HSE gives C₂₂H₂₆N₄O₂S₂ in P1̄ a calculated Eg (direct) of 3.65 eV and a calculated E_gap with SO coupling of 3.65 eV.

HSE gives Er1 Nb2 O8 Rb3 in P3̄m1 (remark: 4f levels left out) a calculated Eg (direct) of 6.07 eV.

Experimentally, Gd2O2Se (P-3m1) has a band gap of 3.6 eV (powder). HSE predicts that Gd2O2Se in P-3m1 has a calculated Eg (direct) of 3.36 eV.

In the lab, BaSnO3 (Pm-3m) shows a smallest direct gap of 3.5 eV (cubic perovskite, approximate) and a band gap of 2.95 eV (cubic perovskite, single crystal, optical transmission). HSE predicts that cubic BaSnO3 in Pm-3m has a calculated Eg (direct) of 2.95 eV, a calculated E_gap with SO coupling of 2.51 eV and a calculated minimum direct band gap with spin-orbit coupling of 2.90 eV.